| Crystal | Symmetry | System | Method | Average volume per atom [Å3/atom] | experiment |
|---|---|---|---|---|---|
| Cd4Te3Se | P-43m | - | GGA-PBE | 35 | - |
| tetragonal Cs2CuBiBr6 | #123 | - | GGA-PBE | 37 | - |
| rhombohedral AgBiSe2 | #166 | uniaxially strained by +1.2% along [11-20] | MACE-MPA-0 (machine-learned potential) | 25 | unstrained AgBiSe2 (R-3m): volume 24.77 Å³/atom (diffraction) |
| rhombohedral ZnSnO3 | #161 | biaxially strained by -2.4% in the (0001) plane | PET-OMAD-S (machine-learned potential) | 11 | - |